Computed values

compound & space group & system & method & remark & bulk modulus [GPa] & measured \\
\hline
NiRhTi2 & P4/mmm & - & DFT-PBEsol & - & 193 & - \\
MoCrNb & Imma & - & DFT-PBEsol & - & 239 & - \\
D022 TiAl3 & I4/mmm & - & DFT (r2SCAN) & - & 116 & bulk modulus = 97 GPa (ultrasonic pulse echo) \\
H5NI2 & Imm2 & - & DFT (LDA) & - & 15 & - \\
CsRb2TeH & P4/mmm & - & DFT-PBEsol & - & 14 & - \\
Mn4Mg4Si3Ge & I4mm & - & SevenNet-0 (machine-learned potential) & not the ground state & 74 & - \\
Zn2Mg6N & P4/mmm & - & SevenNet-0 (machine-learned potential) & - & 48 & - \\
Mo6CuAg & Pm-3 & - & PET-OMat-S (machine-learned potential) & - & 198 & - \\
tetragonal WBaO4 & - & started as C2/c & DFT (r2SCAN) & - & 64 & bulk modulus = 52 GPa (scheelite, 300 K, powder x-ray diffraction under pressure) \\
TiNa2Se3 & Imm2 & - & MACE-MPA-0 (machine-learned potential) & - & 25 & - \\
HfTi2CN2 & Imm2 & - & DFT-PBEsol & - & 275 & - \\
GaNiY2 & P4/mmm & - & DFT-PBEsol & - & 81 & - \\
TiIrAl3 & P3m1 & - & DFT-PBEsol & - & 137 & - \\
MgCdSeTe & I212121 & - & DFT-PBEsol & - & 43 & - \\
Sc4Ni3Mg & Im-3m & - & DFT (r2SCAN) & - & 93 & - \\
Fe4ZrMg & F-43m & - & PET-OMat-S (machine-learned potential) & - & 102 & - \\